Calculations on half-Heusler ScPdSb in No. 216 (at a pressure of 6 GPa) with DFT-PBEsol yield an average volume per atom of 19.8 Å³/atom.
With DFT (r2SCAN), we obtain for InAlN2 in No. 156 (under biaxial strain of +0.8% in the (0001) plane) an average volume per atom of 13.1 Å³/atom.
Calculations on HfZr2NbN4 in No. 119 with DFT-PBEsol yield an average volume per atom of 11.4 Å³/atom.
In the lab, TeO3 (R-3c) shows a volume of 11.35 Å³/atom (diffraction). With PET-MAD-S 1.6 (machine-learned potential), we obtain for β-TeO3 an average volume per atom of 11.6 Å³/atom.
In the lab, BP (F-43m) shows a volume of 11.68 Å³/atom (diffraction). Calculations on zinc-blende BP with DFT (LDA) yield an average volume per atom of 11.3 Å³/atom.
Calculations on ScInGaN3 in No. 156 with PET-OMAD-S (machine-learned potential) yield an average volume per atom of 11.0 Å³/atom.
As measured, unstrained CdSe (P63mc) has a volume of 28.05 Å³/atom (diffraction). With DFT-PBEsol, we obtain for cadmoselite (CdSe) (under biaxial strain of -1% in the (0001) plane) an average volume per atom of 27.9 Å³/atom.
With DFT-PBEsol, we obtain for PdRh in No. 123 an average volume per atom of 14.1 Å³/atom.